We ran r2SCAN+rVV10 on orthorhombic bismuth titanate (Aea2) and found that its volume is 13 Å³ per atom. In experiments on Bi4Ti3O12 (Fmmm), the volume is 12.97 Å³/atom (diffraction).